Simulation summary

compound & symmetry & system & experiment & theory & remark & result \\
\hline
rhombohedral Ba1 F6 Ir1 & R-3m & (11-20) in-plane biaxial strain of +0.75% & - & LDA & - & density of states within about 0.2 eV of the Fermi level 0.963 states/eV per atom; spin polarisation near the Fermi level -92.29 %; largest spin moment on one atom 0.677 μB \\
tetragonal Ag1 Mo1 Ru1 & I4mm & - & - & PBEsol & - & density of states within about 0.2 eV of the Fermi level 0.757 states/eV per atom; mean Fermi velocity 4.209 10⁵ m/s \\
tetragonal Hg1 Na1 Sb1 & P4/nmm & - & - & PBEsol & - & density of states within about 0.2 eV of the Fermi level 0.263 states/eV per atom \\
Fe6SnSi & P4/mmm & - & - & PBEsol & - & density of states within about 0.2 eV of the Fermi level 0.787 states/eV per atom; spin polarisation near the Fermi level -26.78 %; shear modulus (Hill average) 76.27 GPa; Young's modulus (Hill average) 203.3 GPa; elastic constant C11 354.0 GPa; elastic constant C12 91.34 GPa \\
Zr5Mo & C2/m & +2.4% biaxial strain in the (001) plane & - & LDA & - & density of states within about 0.2 eV of the Fermi level 1.418 states/eV per atom \\
trigonal C1 Ge4 Si1 & P3m1 & +0.75% strain applied along the [1-100] axis & - & GFN1-xTB (tight binding) & - & density of states within about 0.2 eV of the Fermi level 0.116 states/eV per atom; energy relative to the unstrained cell -0.048 meV/atom; uniaxial stress, positive in tension -0.125 GPa \\
monoclinic Ba2 In1 Sn3 & Cm & - & - & BEEF-vdW & - & density of states within about 0.2 eV of the Fermi level 0.543 states/eV per atom \\
TiCu3Al4 & P4/mmm & - & - & PBEsol & - & density of states within about 0.2 eV of the Fermi level 0.472 states/eV per atom; shear modulus (Hill average) 42.79 GPa; Young's modulus (Hill average) 115.1 GPa; elastic constant C11 216.5 GPa; elastic constant C12 49.29 GPa; elastic constant C13 115.2 GPa \\
orthorhombic As2 B3 In1 Sb2 & Amm2 & - & - & HSE06 & - & density of states within about 0.2 eV of the Fermi level 0.134 states/eV per atom \\
Mn3Pt & P63/mmc & on the lattice of Mn3Pb & unstrained Mn3Pt (Pm-3m): ordered moment = 3 μB (for Mn, 77 K, neutron powder diffraction) & LDA & - & density of states within about 0.2 eV of the Fermi level 0.978 states/eV per atom; spin polarisation near the Fermi level -63.11 %; largest spin moment on one atom 4.034 μB \\
Pt3Ag2 & P-3m1 & - & - & r²SCAN & - & density of states within about 0.2 eV of the Fermi level 0.728 states/eV per atom; Drude plasma energy (mean over directions) 6.865 eV; Drude plasma energy (in the basal plane) 7.829 eV; Drude plasma energy (along c) 4.336 eV; resistivity times mean free path, ρλ (mean over directions) 7.490 10⁻¹⁶ Ω m²; resistivity times mean free path, ρλ (in the basal plane) 6.045 10⁻¹⁶ Ω m² \\
tetragonal C1 Ge3 Si4 & P-4m2 & - & - & r²SCAN-L & - & density of states within about 0.2 eV of the Fermi level 0.032 states/eV per atom \\
tetragonal K1 Mn1 Se2 & I-4m2 & - & - & optB88-vdW & - & density of states within about 0.2 eV of the Fermi level 0.427 states/eV per atom; mean Fermi velocity 3.358 10⁵ m/s; spin polarisation near the Fermi level 99.99 %; largest spin moment on one atom 3.684 μB \\
cubic Al1 Mn1 Pd1 Ru1 & F-43m & using the MnRuNiAl cell parameters & - & r²SCAN+SOC & - & density of states within about 0.2 eV of the Fermi level 0.395 states/eV per atom; largest spin moment on one atom 3.558 μB; largest orbital moment on one atom, in size 0.024 μB \\
hexagonal B4 Ca1 Ti1 & P6/mmm & - & - & r²SCAN+rVV10 & - & density of states within about 0.2 eV of the Fermi level 0.305 states/eV per atom; Drude plasma energy (mean over directions) 4.478 eV; Drude plasma energy (in the basal plane) 4.871 eV; Drude plasma energy (along c) 3.565 eV; resistivity times mean free path, ρλ (mean over directions) 12.66 10⁻¹⁶ Ω m²; resistivity times mean free path, ρλ (in the basal plane) 10.90 10⁻¹⁶ Ω m² \\
tetragonal Mo3 Nb1 Ta1 & I4mm & - & - & AM05 & - & density of states within about 0.2 eV of the Fermi level 0.536 states/eV per atom \\
hexagonal P1 Pt1 Sr1 & P6$_3$/mmc & - & - & PBEsol & - & density of states within about 0.2 eV of the Fermi level 0.527 states/eV per atom; shear modulus (Hill average) 37.31 GPa; Young's modulus (Hill average) 98.91 GPa; elastic constant C11 184.3 GPa; elastic constant C12 120.5 GPa; elastic constant C13 46.42 GPa \\
orthorhombic Hf1 P2 Sc2 & Immm & - & - & AM05 & - & density of states within about 0.2 eV of the Fermi level 0.590 states/eV per atom \\
Nb4Ti3Mo2 & P-3m1 & - & - & r²SCAN+SOC & - & density of states within about 0.2 eV of the Fermi level 1.333 states/eV per atom \\
VTiSn2C4 & P3m1 & on the lattice of HfTiSn2C4 & - & HSE06 & - & density of states within about 0.2 eV of the Fermi level 0.195 states/eV per atom \\
rhombohedral Cu1 Ga1 La1 Pt1 & R3m & - & - & PBEsol & - & density of states within about 0.2 eV of the Fermi level 0.577 states/eV per atom; mean Fermi velocity 5.038 10⁵ m/s; shear modulus (Hill average) 29.09 GPa; Young's modulus (Hill average) 78.78 GPa; elastic constant C11 153.2 GPa; elastic constant C12 72.85 GPa \\
orthorhombic Co1 Re2 Sn3 & Cmmm & using the Mn$_2$CoSn$_3$ cell parameters & - & LDA (VWN) & doubtful: the result may owe much to the strain of another method's geometry & density of states within about 0.2 eV of the Fermi level 1.028 states/eV per atom; spin polarisation near the Fermi level -35.52 %; largest spin moment on one atom 0.699 μB \\
cubic Ga2 N1 Sc6 & Fm-3m & +1% (001) biaxial strain, out-of-plane dimension fixed & - & OFR2 & - & density of states within about 0.2 eV of the Fermi level 0.951 states/eV per atom \\
B20 PtAl & - & +1.2% strain applied along the [111] axis & - & HSE06 & - & density of states within about 0.2 eV of the Fermi level 0.155 states/eV per atom; energy relative to the unstrained cell 1.398 meV/atom; uniaxial stress, positive in tension 2.615 GPa \\